When Pb0.8Sn0.2Te (alloy, Fm-3m) is measured, the band gap is 0.21 eV (300 K, p-type, electrolyte contact, near-surface region, capacitance-voltage extrapolation). With HSE06, we obtain for the (11-20) surface of Pb4SnTe5 (space group R-3m) (4.5 Å film) a calculated energy gap of 1.55 eV.
With r²SCAN, we obtain for KSrCl3 (space group P4/mbm) a calculated energy gap of 5.42 eV.
Calculations on Cu2BiSbS4 (space group #31) with GGA-PBEsol yield a calculated energy gap of 0.54 eV.
With vdW-DF, we obtain for MgZnTe2 (space group P3m1) a calculated energy gap of 1.62 eV.
With r²SCAN, we obtain for a (110) surface slab of ordered Zn0.5Cd0.5O (roughly 9 Å in thickness, a {100} face of the cubic parent, outermost cadmium substituted with calcium) a calculated energy gap of 0.81 eV.
With LDA, we obtain for a 2D sheet of HfVTe4 (space group #10) (1-layer-thick film) a calculated energy gap of 0.00 eV.
When bulk Be (P63/mmc) is measured, the band gap is 0 eV (a metal, no gap). With GGA-PBEsol, we obtain for the (11-20) surface of Be (beryllium) (space group #194) (t_film = 13.6 Å) a calculated energy gap of 0.00 eV.
With PBE+D3(BJ), we obtain for ordered ZrBr1.5Cl2.5 (space group #1) a calculated energy gap of 3.08 eV.
When HfS2 (P-3m1) is measured, the band gap is 1.9 eV. Calculations on HfS2 (space group C2/m) with PBE+D3(BJ) yield a calculated energy gap of 0.83 eV.
In the lab, LiNbO3 (phase not stated) shows a band gap of 4.19 eV (6 K, indirect, optical absorption). Calculations on ilmenite-type lithium metaniobate (space group #148) with HSE06 yield a calculated energy gap of 5.51 eV.
Experiment gives In0.75Al0.25P (alloy, P63mc) a band gap of 2.05 eV (nanostructure, 300 K, cathodoluminescence). Calculations on ordered In0.75Al0.25P (space group #8) with HSE06@PBE yield a calculated energy gap of 1.65 eV.
Calculations on the (100) ordered CdS0.4Se0.4Te0.2 surface (space group #119) (t_film = 6.5 Å) with r²SCAN yield a calculated energy gap of 1.57 eV.
With GGA-PBE, we obtain for the (11-20) surface of MgZrO3 (magnesium zirconium trioxide) (space group #161) (t_film = 10.7 Å) a calculated energy gap of 3.73 eV.
Calculations on the (100) surface of Hg2MgSeTe2 (space group I-4m2) (9.2 Å film) with PBEsol+D3(BJ) yield a calculated energy gap of 0.84 eV.
With r²SCAN, we obtain for a (100) film of Ni2MnGa (about 8 Å thick ({110} on the underlying tetragonal axes), with Re for the outermost Mn) a calculated energy gap of 0.00 eV.
Calculations on the (100) RuPd2NiGe2 surface (space group #129) (t_film = 5.5 Å) with GGA-PBE yield a calculated energy gap of 0.00 eV.
Calculations on Sb2Se2Te (space group R-3m) with HSE06 yield a calculated energy gap of 0.64 eV.
Calculations on MgAg2Cd (space group Fm-3m) with LDA yield a calculated energy gap of 0.00 eV.
Calculations on a 2D sheet of SnSb2Se2Te2 (space group #160) (2-layer-thick film) with r²SCAN+rVV10 yield a calculated energy gap of 0.00 eV.
With HSE03, we obtain for the (11-20) TiSiC2 surface (space group #160) (t_film = 8.0 Å) a calculated energy gap of 1.22 eV.
With r²SCAN, we obtain for the (010) TiW7 surface (space group #65) (t_film = 4.5 Å) a calculated energy gap of 0.00 eV.
In the lab, LiGaS2 (orthorhombic Pna21) shows a band gap of 4.15 eV (single crystal, optical absorption). With GW (G0W0@PBE), we obtain for LiGaS2 (space group C2) a calculated energy gap of 2.73 eV.
Calculations on the (100) InGaTe5 surface (space group #82) (t_film = 7.9 Å) with HSE06@PBE yield a calculated energy gap of 1.88 eV.
Calculations on ordered BiSbS0.5Te1.5Se (space group #6) with PBE+D3 yield a calculated energy gap of 0.16 eV.